| Formula | Symmetry | Case | Theory | Result | experiment |
|---|---|---|---|---|---|
| Nb4W3C3N4 | P3m1 | Zr at the W position (ZrW) (site 3 of 3), 16.7% Zr doping | DFT (PBEsol) | near-Fermi-level density of states (DOS, window half-width ≈ 0.4 eV) 0.258 states/eV per atom | - |
| TiZrCN | R3m | Se substituting for N, 1 in 7 | BLYP | near-Fermi-level density of states (DOS, window half-width ≈ 0.4 eV) 0.330 states/eV per atom | - |
| Sc4Ir2PdZn | R-3m | Ga at the Zn position (GaZn), site fraction 1/4 | HSE12s | near-Fermi-level density of states (DOS, window half-width ≈ 0.4 eV) 0.417 states/eV per atom | - |
| Y2GaSi2 | P4/mbm | - | DFT (PBEsol) | near-Fermi-level density of states (DOS, window half-width ≈ 0.4 eV) 0.360 states/eV per atom | - |
| LaPtGaN | P4/nmm | neutral Pt vacancy (VPt), periodic cell with 32 atoms | DFT (PBEsol) | near-Fermi-level density of states (DOS, window half-width ≈ 0.4 eV) 0.352 states/eV per atom | - |
| Au5Cu7 | C2/m | - | DFT-LDA | near-Fermi-level density of states (DOS, window half-width ≈ 0.4 eV) 0.278 states/eV per atom | - |
| HfNbTi2O8 | Pmm2 | neutral O vacancy (VO) (site 6 of 8), periodic cell with 24 atoms | HISS | near-Fermi-level density of states (DOS, window half-width ≈ 0.4 eV) 0.206 states/eV per atom | - |
| Hf3Nb2Mo3C4 | P3m1 | Ta at the Nb position (TaNb) (next to 3 Hf, 3 Mo and 6 Nb), 25% Ta doping | DFT (PBEsol) | near-Fermi-level density of states (DOS, window half-width ≈ 0.4 eV) 0.694 states/eV per atom | - |
| BaPtCu | P-6m2 | Au at the Pt position (AuPt), site fraction 1/8 | DFT (PBEsol) | near-Fermi-level density of states (DOS, window half-width ≈ 0.4 eV) 0.420 states/eV per atom | - |
| Sn6Sb2TeSe3 | P-1 | P substituting for Se (site 2 of 2), 1 in 9 | DFT (PBEsol) | near-Fermi-level density of states (DOS, window half-width ≈ 0.4 eV) 0.471 states/eV per atom | - |
| Ga4NP2As | P3m1 | neutral Ga self-interstitial (Ga_i), periodic cell with 32 atoms | DFT (PBEsol) | near-Fermi-level density of states (DOS, window half-width ≈ 0.4 eV) 0.106 states/eV per atom | - |
| CaFeGe2O6 | C2/c | - | BLYP | near-Fermi-level density of states (DOS, window half-width ≈ 0.4 eV) 0.270 states/eV per atom; spin polarization P close to the Fermi level -97.21 %; highest spin moment of any atom 3.610 μ_B | ordered moment = 4.4 μB (for Fe, 4 K, neutron powder diffraction) |
| Rh5Ge2Si | Pbam | Ga at the Si position (GaSi), site fraction 1/4 | DFT (PBEsol) | near-Fermi-level density of states (DOS, window half-width ≈ 0.4 eV) 0.536 states/eV per atom | - |
| CaMg4Ge3 | P4/mmm | - | TM | near-Fermi-level density of states (DOS, window half-width ≈ 0.4 eV) 0.211 states/eV per atom | - |
| L12 TiPd3 | Pm-3m | - | hybrid DFT (HSE06) | near-Fermi-level density of states (DOS, window half-width ≈ 0.4 eV) 0.503 states/eV per atom | - |
| Mg2NiCu3 | R-3m | - | vdW-DF3-opt2 | near-Fermi-level density of states (DOS, window half-width ≈ 0.4 eV) 0.396 states/eV per atom | - |
| Y3RhZn2 | P4/mmm | Pt at the Rh position (PtRh), site fraction 1/4 | TPSS | near-Fermi-level density of states (DOS, window half-width ≈ 0.4 eV) 0.711 states/eV per atom | - |
| La5Sb3Br | P63/mcm | neutral Br-on-Sb antisite (BrSb), periodic cell with 36 atoms | hybrid DFT (HSE06) | near-Fermi-level density of states (DOS, window half-width ≈ 0.4 eV) 0.567 states/eV per atom | - |
| MnWO4 | P-1 | neutral Mn-on-W antisite (MnW), periodic cell with 36 atoms | DFT (r2SCAN) | near-Fermi-level density of states (DOS, window half-width ≈ 0.4 eV) 0.100 states/eV per atom; spin polarization P close to the Fermi level -18.91 %; net spin magnetization integrated over the cell 3.018 μ_B; highest spin moment of any atom 4.357 μ_B | - |
| Co8NiB2Si4 | I-42m | - | optB88-vdW | near-Fermi-level density of states (DOS, window half-width ≈ 0.4 eV) 0.833 states/eV per atom | - |
| PtTa2S4Se2 | - | Cl at the Se position (ClSe) in a sheet, site fraction 1/10 | DFT (PBEsol) | near-Fermi-level density of states (DOS, window half-width ≈ 0.4 eV) 0.155 states/eV per atom | - |
| Hf5Ti2C7 | P-1 | Na at the Hf position (NaHf) (site 3 of 3), site fraction 1/10 | DFT (PBEsol) | near-Fermi-level density of states (DOS, window half-width ≈ 0.4 eV) 0.267 states/eV per atom | - |
| LaZnNiGe2 | I-4m2 | Au substituting for Zn, 1 in 5 | DFT (r2SCAN) | near-Fermi-level density of states (DOS, window half-width ≈ 0.4 eV) 0.371 states/eV per atom | - |
| WAlN2 | P3m1 | - | optB86b-vdW | near-Fermi-level density of states (DOS, window half-width ≈ 0.4 eV) 0.257 states/eV per atom | - |